DFT results

CaMg$_2$Bi$_2$ (P$\bar{3}$m1); WC; bulk modulus B$_0$ 39 GPa [experiment: bulk modulus = 36 GPa (resonant ultrasound spectroscopy)]
Ga3Te2S (P-3m1), P-3m1 order with 17% unlike pairs; GGA-PBEsol; density of states N(E) averaged over approximately E$_F$ ± 0.4 eV 0.373 states/eV per atom; relative energy vs. the P$\bar{3}$m1 ordering with 33% heteroatomic pairs -7.616 meV per atom